Calculated properties

r2SCAN run on Sc₃GeN (Cmcm, No. 63) (remark: metallic, and in good metals electrons carry most of the heat) finished: electronic thermal conductivity from the Wiedemann–Franz law at room temperature = 17 W/mK, K/G = 1.41, longitudinal wave velocity = 7.12 km/s, shear wave velocity = 4.30 km/s, average speed of sound = 4.75 km/s, Debye temperature θD = 553 K, κL,min = 1.3 W/mK
r2SCAN run on TaVB4 (P6/mmm) (remark: metallic, and in good metals electrons carry most of the heat) finished: electronic thermal conductivity from the Wiedemann–Franz law at room temperature = 67 W/mK, K/G = 1.22, longitudinal wave velocity = 8.03 km/s, shear wave velocity = 5.02 km/s, average speed of sound = 5.53 km/s, Debye temperature θD = 808 K, κL,min = 2.4 W/mK
r2SCAN+rVV10 run on La8AsSe3S4 (R-3m) (remark: metallic, and in good metals electrons carry most of the heat) finished: Wiedemann–Franz estimate of the electron thermal conductivity in r2SCAN at room temperature = 20 W/mK, K/G = 1.90, longitudinal wave velocity = 4.77 km/s, shear wave velocity = 2.65 km/s, average speed of sound = 2.95 km/s, Debye temperature θD = 294 K, κL,min = 0.63 W/mK
r2SCAN run on MgZr₃NiIr₂Al₂ (Amm2, No. 38) (remark: metallic, and in good metals electrons carry most of the heat) finished: electronic thermal conductivity from the Wiedemann–Franz law at room temperature = 14 W/mK, K/G = 2.55, longitudinal wave velocity = 5.15 km/s, shear wave velocity = 2.61 km/s, average speed of sound = 2.93 km/s, Debye temperature θD = 338 K, κL,min = 0.87 W/mK
r2SCAN run on CuAgAu₂ (P4/mmm, No. 123) (remark: metallic, and in good metals electrons carry most of the heat) finished: electronic thermal conductivity from the Wiedemann–Franz law at room temperature = 250 W/mK, K/G = 4.96, longitudinal wave velocity = 3.47 km/s, shear wave velocity = 1.38 km/s, average speed of sound = 1.57 km/s, Debye temperature θD = 185 K, κL,min = 0.55 W/mK
r2SCAN run on CaLaRu₂Sn₂ (P4mm, No. 99) (remark: metallic, and in good metals electrons carry most of the heat) finished: electronic thermal conductivity from the Wiedemann–Franz law at room temperature = 11 W/mK, K/G = 1.95, longitudinal wave velocity = 4.07 km/s, shear wave velocity = 2.25 km/s, average speed of sound = 2.50 km/s, Debye temperature θD = 257 K, κL,min = 0.56 W/mK
r2SCAN run on Mg₂Pd₃Sb (P3̄m1, No. 164) (remark: metallic, and in good metals electrons carry most of the heat) finished: electronic thermal conductivity from the Wiedemann–Franz law at room temperature = 42 W/mK, K/G = 3.15, longitudinal wave velocity = 4.47 km/s, shear wave velocity = 2.11 km/s, average speed of sound = 2.37 km/s, Debye temperature θD = 277 K, κL,min = 0.74 W/mK
r2SCAN run on Zr₃Nb₂Ge₃ (P6₃/mcm, No. 193) (remark: metallic, and in good metals electrons carry most of the heat) finished: electronic thermal conductivity from the Wiedemann–Franz law at room temperature = 12 W/mK, K/G = 2.03, longitudinal wave velocity = 5.70 km/s, shear wave velocity = 3.11 km/s, average speed of sound = 3.47 km/s, Debye temperature θD = 389 K, κL,min = 0.94 W/mK
r2SCAN run on LaMgNi₂As₂ (P3̄m1, No. 164) (remark: metallic, and in good metals electrons carry most of the heat) finished: electronic thermal conductivity from the Wiedemann–Franz law at room temperature = 16 W/mK, K/G = 2.02, longitudinal wave velocity = 5.12 km/s, shear wave velocity = 2.80 km/s, average speed of sound = 3.12 km/s, Debye temperature θD = 359 K, κL,min = 0.89 W/mK
r2SCAN run on AuCu3-type YIn₃ (Pm3̄m, No. 221) (remark: metallic, and in good metals electrons carry most of the heat) finished: electronic thermal conductivity from the Wiedemann–Franz law at room temperature = 55 W/mK, K/G = 2.35, longitudinal wave velocity = 3.60 km/s, shear wave velocity = 1.88 km/s, average speed of sound = 2.10 km/s, Debye temperature θD = 215 K, κL,min = 0.48 W/mK
r2SCAN run on SrCaAgAu (Amm2, No. 38) (remark: metallic, and in good metals electrons carry most of the heat) finished: electronic thermal conductivity from the Wiedemann–Franz law at room temperature = 43 W/mK, K/G = 2.28, longitudinal wave velocity = 3.16 km/s, shear wave velocity = 1.67 km/s, average speed of sound = 1.86 km/s, Debye temperature θD = 182 K, κL,min = 0.39 W/mK
r2SCAN run on TiNb₂Mo (Fm3̄m, No. 225) (remark: metallic, and in good metals electrons carry most of the heat) finished: electronic thermal conductivity from the Wiedemann–Franz law at room temperature = 28 W/mK, K/G = 4.35, longitudinal wave velocity = 5.31 km/s, shear wave velocity = 2.23 km/s, average speed of sound = 2.52 km/s, Debye temperature θD = 291 K, κL,min = 0.82 W/mK; vs experimental value: TiNb2Mo (alloy, Im-3m): Debye temperature 322 K (calorimetric, T^3 term of low-temperature heat capacity)
r2SCAN run on Y₄InN₃ (P6₃/mmc, No. 194) (remark: metallic, and in good metals electrons carry most of the heat) finished: electronic thermal conductivity from the Wiedemann–Franz law at room temperature = 25 W/mK, K/G = 1.48, longitudinal wave velocity = 6.13 km/s, shear wave velocity = 3.65 km/s, average speed of sound = 4.04 km/s, Debye temperature θD = 460 K, κL,min = 1.1 W/mK
r2SCAN run on DyRh2Si2 (I4/mmm) (remark: metallic, and in good metals electrons carry most of the heat) finished: electronic thermal conductivity from the Wiedemann–Franz law at room temperature = 40 W/mK, K/G = 1.73, longitudinal wave velocity = 5.84 km/s, shear wave velocity = 3.34 km/s, average speed of sound = 3.71 km/s, Debye temperature θD = 437 K, κL,min = 1.1 W/mK
r2SCAN run on Ti₂W₃ (R3̄m, No. 166) (remark: metallic, and in good metals electrons carry most of the heat) finished: electronic thermal conductivity from the Wiedemann–Franz law at room temperature = 26 W/mK, K/G = 2.81, longitudinal wave velocity = 4.94 km/s, shear wave velocity = 2.43 km/s, average speed of sound = 2.72 km/s, Debye temperature θD = 322 K, κL,min = 0.86 W/mK
r2SCAN run on Cu₂Si (P6̄2m, No. 189) (remark: metallic, and in good metals electrons carry most of the heat) finished: electronic thermal conductivity from the Wiedemann–Franz law at room temperature = 45 W/mK, K/G = 3.56, longitudinal wave velocity = 5.40 km/s, shear wave velocity = 2.44 km/s, average speed of sound = 2.75 km/s, Debye temperature θD = 358 K, κL,min = 1.1 W/mK
r2SCAN run on CaNiGa6 (P4/mmm) (remark: metallic, and in good metals electrons carry most of the heat) finished: electronic thermal conductivity from the Wiedemann–Franz law at room temperature = 52 W/mK, K/G = 2.13, longitudinal wave velocity = 4.61 km/s, shear wave velocity = 2.48 km/s, average speed of sound = 2.76 km/s, Debye temperature θD = 316 K, κL,min = 0.79 W/mK
r2SCAN run on YNi₂Ga₅ (Immm, No. 71) (remark: metallic, and in good metals electrons carry most of the heat) finished: electronic thermal conductivity from the Wiedemann–Franz law at room temperature = 49 W/mK, K/G = 2.05, longitudinal wave velocity = 4.98 km/s, shear wave velocity = 2.71 km/s, average speed of sound = 3.02 km/s, Debye temperature θD = 357 K, κL,min = 0.91 W/mK
r2SCAN run on LaPt₂Al₂ (I4/mmm, No. 139) (remark: metallic, and in good metals electrons carry most of the heat) finished: electronic thermal conductivity from the Wiedemann–Franz law at room temperature = 33 W/mK, K/G = 5.19, longitudinal wave velocity = 3.97 km/s, shear wave velocity = 1.55 km/s, average speed of sound = 1.76 km/s, Debye temperature θD = 194 K, κL,min = 0.54 W/mK
r2SCAN run on CaMgGa2Al (I-4m2) (remark: metallic, and in good metals electrons carry most of the heat) finished: electronic thermal conductivity from the Wiedemann–Franz law at room temperature = 63 W/mK, K/G = 1.26, longitudinal wave velocity = 5.71 km/s, shear wave velocity = 3.54 km/s, average speed of sound = 3.91 km/s, Debye temperature θD = 423 K, κL,min = 0.94 W/mK
r2SCAN run on TiNi₂Al₃ (P4/mmm, No. 123) (remark: metallic, and in good metals electrons carry most of the heat) finished: electronic thermal conductivity from the Wiedemann–Franz law at room temperature = 50 W/mK, K/G = 1.75, longitudinal wave velocity = 7.15 km/s, shear wave velocity = 4.07 km/s, average speed of sound = 4.53 km/s, Debye temperature θD = 571 K, κL,min = 1.5 W/mK
r2SCAN run on FePt2 (I4/mmm) (remark: metallic, and in good metals electrons carry most of the heat) finished: electronic thermal conductivity at room temperature from the Wiedemann–Franz law (PBEsol) = 170 W/mK, K/G = 2.75, longitudinal wave velocity = 4.50 km/s, shear wave velocity = 2.23 km/s, average speed of sound = 2.50 km/s, Debye temperature θD = 306 K, κL,min = 0.84 W/mK
r2SCAN+rVV10 run on NbTe₃ (Cmcm, No. 63) (remark: metallic, and in good metals electrons carry most of the heat) finished: Wiedemann–Franz estimate of the electron thermal conductivity in r2SCAN at room temperature = 12 W/mK, K/G = 1.65, longitudinal wave velocity = 3.26 km/s, shear wave velocity = 1.88 km/s, average speed of sound = 2.09 km/s, Debye temperature θD = 208 K, κL,min = 0.44 W/mK
r2SCAN run on Nd₂Co₃Al₉ (Cmcm, No. 63) (remark: metallic, and in good metals electrons carry most of the heat) finished: electronic thermal conductivity from the Wiedemann–Franz law at room temperature = 14 W/mK, K/G = 1.46, longitudinal wave velocity = 6.47 km/s, shear wave velocity = 3.87 km/s, average speed of sound = 4.28 km/s, Debye temperature θD = 505 K, κL,min = 1.2 W/mK